Calculated properties

Zn4HgTe5 [#44] by PET-MAD-S 1.6+D3(BJ) (machine-learned potential) → ΔEf -0.49 eV atom⁻¹
T1-phase NaNbO3 [Cmcm] by DFT-PBEsol (remark: doubtful) → me* 0.45 m₀
Na3Li3P2 [#156] by DFT-PBE → average volume per atom 19.5 Å³ per atom
Zn2SSe [P-4m2], +3% biaxial strain in the (100) plane by PBE0@PBE → theoretical lowest direct band-gap energy E_dir 3.070 eV
Zn2STe [#115], biaxially strained by -1.5% in the (110) plane by Stillinger-Weber (force field) → lowest optical-branch frequency at the BZ center (negative for an imaginary mode) 121.1 1/cm
Na2In2S3 [C2/m] by RPBE → hole eff. mass (directional harmonic avg.) 0.664 m₀
In2Ga2SSe3 [#156] by PBE+D3(BJ) → ΔEf -0.53 eV atom⁻¹
Mo4S3Te5 [#6] by PET-OMAD-S+D3(BJ) (machine-learned potential) → K0 67 GPa
cubic ReO3 [Pm-3m], at 10 GPa by revPBE (remark: doubtful) → DOS near EF (about ±0.2 eV) 0.213 states/eV per atom
orthorhombic germanium(II) sulfide by DFT (LDA) → average volume per atom 19.1 Å³ per atom; vs lab value: volume = 20.48 Å³/atom (diffraction)
cobalt monotelluride [#194] by DFT-PBEsol → DOS near EF (about ±0.4 eV) 0.884 states/eV per atom
CsLiSnN2 [#115] by PBEsol+D3(BJ) → average volume per atom 18.4 Å³ per atom